Calculated properties

monoclinic Cr5Te8 (space group C2/m) by r²SCAN -> modulus of rigidity 24 GPa, tensile modulus 61 GPa
Hg3ZnS4 (space group P-43m) by evGW0 -> calculated band gap 1.02 eV
In2SnBi2 (space group C2/m) by r2SCAN+rVV10 -> atomic volume 29.1 Å³/atom
CeCoSi3 (space group I4mm) by r²SCAN -> shear strain at maximum shear stress 28 %, τ_ideal on (001) along [100] 15.43 GPa
KTi3Bi5 (space group P6/mmm) by r2SCAN+rVV10 -> atomic volume 29.1 Å³/atom
B2 MnZn (211) surface by r²SCAN -> electron work function 4.33 eV
Ag2MgSiSe4 (space group I-42m) by an optimally tuned hybrid (PBE-based) -> tuned short-range Hartree–Fock exchange fraction 34.7 %, mean-square spread of the Wannier orbital chosen for optimal tuning 2.35 Å²
CaTeF6 (space group Fm-3m) by HSE -> calculated band gap 5.75 eV
KZnP (0001) surface (space group P6_3/mmc) by r²SCAN (remark: may be polar) -> surface energy σ 0.93 J/m²
Ba4Sn3O10 (space group Cmce) by r2SCANh -> calculated smallest direct gap 4.66 eV, theoretical density 6.413 g/cm^3, formation energy ΔE_cp relative to the most competing phases 84 meV atom⁻¹
Mg6SiO8 (space group Fm-3m) by r2SCAN+rVV10 -> formation energy -3.03 eV/atom
Rb2B12H12 (space group Fm-3) by HSE -> calculated band gap 6.67 eV
BaAg2SiTe4 (space group I222) by derived from the RPA on the volume (on r2SCAN's orbitals) -> mass density ρ within the random phase approximation (RPA) 5.803 g/cm^3
chalcopyrite CuAlS2 (space group I-42d) by the RPA on formation and cohesion (on r2SCAN's orbitals) -> atomisation energy per atom within the random phase approximation (RPA) 4.03 eV/atom, formation energy from exact exchange plus RPA correlation (EXX+RPA) -1.042 eV/atom
rock-salt NbC by r²SCAN -> atomic volume 11.2 Å³/atom; vs observed: volume 11.16 Å³/atom (diffraction)
ZrAsTe (space group Immm) by vdW-DF-cx -> formation energy -0.95 eV/atom